Computed values

Calculations on Cr3WB4 (Pc, No. 7) with BEEF-vdW yield an atomic volume of 9.0 A^3/atom.
Calculations on WMoRh2 (Pmm2, No. 25) with r²SCAN+SOC yield an electronic DOS in a window of about ±0.4 eV centered on the Fermi energy of 0.754 states/eV per atom.
With DFT (LDA), we obtain for a (010)-oriented surface of Ag2InSe2S (Cc, No. 9) (6.2 Å slab) (remark: doubtful: it includes the strain energy of another functional's geometry) a surface energy of 0.58 J m-2.
Calculations on Mg2Hf2Pt3 (Cm, No. 8) with AM05 yield an electronic DOS in a window of about ±0.4 eV centered on the Fermi energy of 0.408 states/eV per atom.
With DFT-r2SCAN, we obtain for Ti-site Pb (Pb_{Ti}) (site 1 of 4) in Ti4VC2N3 (R3m, No. 160) (1-in-16 replacement) an electronic DOS in a window of about ±0.4 eV centered on the Fermi energy of 0.398 states/eV per atom.
With DFT-r2SCAN, we obtain for MoTlO4 (Cmmm, No. 65) a reflectance (589 nm) of 21.27 %, an index of refraction at 589 nm of 2.699, an imaginary part of the refractive index at 589 nm of 0.176, an index of refraction at 193 nm of 1.561 and an imaginary part of the refractive index at 193 nm of 0.935.
With DFT-r2SCAN, we obtain for PtPd2Au (R-3m, No. 166) an atomic volume of 15.6 A^3/atom.
With DFT-HSE06, we obtain for a (101)-oriented surface of BaMg2Bi2 (I4/mmm, No. 139) (17.6 Å slab) a valence band maximum below the vacuum level of 4.58 eV.
Calculations on Pb2SnSe3 (C2/m, No. 12) with HSE12 yield a calculated E_gap of 0.44 eV. As measured, Pb2SnSe3 (alloy, Fm-3m) has a band gap of 0.1 eV (film, doped, 2 K, infrared Landau-level magneto-spectroscopy).
Calculations on Sn substituting for In (next to 2 As and 2 P) in In3Ga2P4As (I-4m2) (1 in 9) with DFT-r2SCAN yield a unit cell dimension a of 4.075 Å, a c lattice constant of 29.14 Å, a doped-site bond distance d_avg, averaged over the 4 nearest neighbours of 2.607 Å and a lattice volume change on a per-atom basis of 1.044 %.
Calculations on a neutral Pd vacancy in Pd2AuZn6 (P-62m) (27-atom cell) with DFT-HSE06 yield an electronic DOS in a window of about ±0.4 eV centered on the Fermi energy of 0.248 states/eV per atom.
Calculations on Li-site Cd (Cd_{Li}) in LiBa2AgP2 (P-6m2, No. 187) (1-in-4 replacement) with DFT-HSE06 yield a substitution energy of 1.35 eV.
Calculations on Mg-site Al (Al_{Mg}) (next to 5 Mg, 8 Rh and 1 Sc) in Mg4ScRh5 (P4/mmm, No. 123) (1-in-16 replacement) with DFT-r2SCAN yield a unit cell dimension a of 3.123 Å, a c lattice constant of 15.40 Å, a doped-site bond distance d_avg, averaged over the 14 nearest neighbours of 2.834 Å and a lattice volume change on a per-atom basis of -0.590 %.
Calculations on a neutral vacancy on the Nb sublattice (V_{Nb}) in NbW3 (P4_2/mmc, No. 131) (Nb-rich environment, 32 atoms per supercell) with r²SCAN+D3(BJ) yield a defect formation energy of 3.34 eV.
With r²SCAN+D3(BJ), we obtain for SbS2 (C2/m, No. 12) a ΔE_f of -0.32 eV/atom.
Calculations on Cd-site Ga (Ga_{Cd}) in BeCd3Te4 (P-43m, No. 215) (1-in-12 replacement) with DFT-r2SCAN yield a unit cell dimension a of 6.328 Å, a doped-site bond distance d_avg, averaged over the 4 nearest neighbours of 2.800 Å and a lattice volume change on a per-atom basis of -0.041 %.